monoclinic ZnCdMgO3 (space group Cm), +3% biaxial strain in the (001) plane by HSE06@PBE => calculated band gap Eg 2.2 eV
tetragonal ordered BaZr0.5Ti0.5O3 (space group P4/mmm) by HSE06 => calculated band gap Eg 3.3 eV; vs experimental value: BaZr0.5Ti0.5O3 (alloy, Pm-3m): band gap = 3.3 eV (diffuse reflectance)
rhombohedral AgNaClI (space group R3m), at 2 GPa by LDA => calculated band gap Eg 1.7 eV
LiCaAlF6 (space group P-31c), -0.75% biaxial strain in the (0001) plane by LDA => calculated band gap Eg 7.6 eV; vs experimental value: unstrained LiCaAlF6 (Li2ZrF6 type, P-31c): band gap = 12.65 eV
tetragonal ordered Ba0.5Sr0.5HfO3 (space group P4/mmm), +2.4% uniaxial strain along [001] by PBE => calculated band gap Eg 3.7 eV
trigonal YLaO3 (space group P3m1), at 10 GPa by HSE06 => calculated band gap Eg 5.6 eV
CuV2S4 (space group Fd-3m), at 3 GPa by HSEsol => calculated band gap Eg 0.0 eV; vs experimental value: CuV2S4 (spinel, Fd-3m) at ambient pressure: band gap = 0 eV (a metal, no gap)
tetragonal ordered Ge0.2Si0.8C (space group I-4), -3% uniaxial strain along [110] by mBJ => calculated band gap Eg 2.0 eV
hexagonal FeSc6Sb2 (space group P-62m) by WC => calculated band gap Eg 0.0 eV
monoclinic GaInScN3 (space group C2/m) by PBEsol0 => calculated band gap Eg 3.5 eV
ScSbSe2Te, isolated sheet, +1% biaxial strain in its plane by PBEsol => calculated band gap Eg 0.6 eV
rhombohedral ScCl3 (space group R-3), on the lattice of FeCl3 by HSEsol => calculated band gap Eg 4.7 eV